{"formula": "TaW", "sg": "Imma", "xc": "EAM (force field)", "average volume per atom [Å³ per atom]": 16.8}
{"formula": "hexagonal Na3P", "sg": "P6_3/mmc, no. 194", "xc": "PW91", "average volume per atom [Å³ per atom]": 23.9, "experiment": "volume 23.32 Å³/atom (165 K, diffraction)"}
{"formula": "HfSnO4", "sg": "Cmmm", "xc": "SCAN", "average volume per atom [Å³ per atom]": 12.2}
{"formula": "HfZr3Ti2N6", "sg": "P-3m1", "case": "+2% uniaxial strain along [11-20]", "xc": "GGA-PBEsol", "average volume per atom [Å³ per atom]": 11.0}
{"formula": "Ru3SnC", "sg": "Pm-3m", "xc": "optB86b-vdW", "average volume per atom [Å³ per atom]": 13.5}
{"formula": "wurtzite AlAs", "sg": "P6_3mc, no. 186", "xc": "LDA", "average volume per atom [Å³ per atom]": 22.6, "experiment": "AlAs (F-43m): volume 22.67 Å³/atom (diffraction)"}
{"formula": "Nb3Sn", "sg": "Pm-3m", "case": "-1% biaxial strain in the (111) plane", "xc": "PW91", "average volume per atom [Å³ per atom]": 18.8, "experiment": "unstrained Nb3Sn (Pm-3n): volume 18.64 Å³/atom (diffraction)"}
{"formula": "BiSbSe3", "sg": "R3m", "xc": "PBE+D3(BJ)", "average volume per atom [Å³ per atom]": 27.2}
{"formula": "cesium potassium vanadium fluoride (CsK2V2F9)", "sg": "P6_3/mmc, no. 194", "xc": "PBE+U", "average volume per atom [Å³ per atom]": 17.8}
{"formula": "Mo-Cu compound MoCu", "sg": "P4/nmm, no. 129", "xc": "GGA-PBEsol", "average volume per atom [Å³ per atom]": 13.7}
{"formula": "Sn2NF4Br", "sg": "Pmmm, no. 47", "xc": "GGA-PBEsol", "average volume per atom [Å³ per atom]": 21.2}
{"formula": "GaAlWO6", "sg": "P-421m", "case": "+1% biaxial strain in the (001) plane", "xc": "SevenNet-0+D3(BJ) (machine-learned potential)", "average volume per atom [Å³ per atom]": 10.4}
{"formula": "barium tin nitride (BaSnN3)", "sg": "Pm-3m, no. 221", "case": "P = 3 GPa", "xc": "r²SCAN", "average volume per atom [Å³ per atom]": 15.1}
{"formula": "indium aluminum nitride (InAlN2)", "sg": "R-3m, no. 166", "xc": "optB88-vdW", "average volume per atom [Å³ per atom]": 11.0}
{"formula": "zirconium titanium niobium nitride (ZrTiNb4N6)", "sg": "C2, no. 5", "case": "P = 3 GPa", "xc": "GGA-PBEsol", "average volume per atom [Å³ per atom]": 10.4}
{"formula": "wurtzite InN", "case": "under biaxial strain of -2.4% in the (11-20) plane", "xc": "GGA-PBEsol", "average volume per atom [Å³ per atom]": 15.1, "experiment": "unstrained InN (P63mc): volume 15.39 Å³/atom (diffraction)"}